Calculated properties

We ran r2SCAN on ordered Ba$_{0.5}$Ca$_{0.5}$MgIn (space group P-3m1) and found that its mean atomic volume is 31 A^3/atom. We ran r2SCAN on WAlB MAB phase and found that its mean atomic volume is 12 A^3/atom. We ran HSE06+D3(BJ) on HfZrSnS$_{6}$ (hafnium zirconium tin sulfide) (space group Cm) (+2% isotropic strain within the (001) plane) and found that its mean atomic volume is 22 A^3/atom. When In2SbBi (space group I-42d) is calculated with r2SCAN, the mean atomic volume is 37 A^3/atom. When ordered TiPtGe$_{0.5}$Si$_{0.5}$ (space group R3m) (uniaxial strain ε = -0.75% along [0001]) is calculated with r2SCAN, the mean atomic volume is 17 A^3/atom. When ScAgGa2 (space group Fm-3m) is calculated with r2SCAN, the mean atomic volume is 18 A^3/atom. We ran MS2 on ScTe (scandium telluride) (space group P6$_{3}$/mmc) (pressure: 4.5 GPa) and found that its mean atomic volume is 24 A^3/atom. Experimentally, ScTe (P63/mmc) at ambient pressure has a volume of 24.71 Å³/atom (293 K, diffraction). We ran HSE06 on In3 P3 S3 Tl2 (space group Pm) and found that its mean atomic volume is 28 A^3/atom.